DFT results

Compound; Space group; System; Functional; Result; experiment
La2Fe5Ni12; C2/m; -; r²SCAN; volume 13.2 Å³ per atom; -
Ba2Ni9B6; No. 166; -; GGA-PBE; energy of formation -0.20 eV per atom; -
BeSiO3; No. 39; -; r2SCAN, Reuss's bound at 300 K; Reuss bulk modulus at 300 K by r2SCAN 87 GPa; -
Mn3Ni2Be4Tl; No. 139; -; r2SCAN+rVV10; "largest atomic moment 3.62 μB; magnetisation 0.00 T; size of the spin polarisation at Fermi level 0.0 %; lead of parallel spins over the best other order -54 meV per magnetic atom"; -
YRu2Ge2; No. 139; -; r²SCAN; volume 17.6 Å³ per atom; volume = 17.56 Å³/atom (diffraction)
KPbF3; No. 161; compare: mixture; PBE against the same mixture; energy in PBE above the mixture of its competing phases -8 meV per atom; -
NaBaUTe3; No. 12; -; GGA-PBE; "largest atomic moment 2.74 μB; magnetisation 0.00 T; size of the spin polarisation at Fermi level 0.0 %; lead of parallel spins over the best other order -25 meV per magnetic atom"; -
EuMn2As2; P-3m1; -; r²SCAN; energy of formation -0.94 eV per atom; -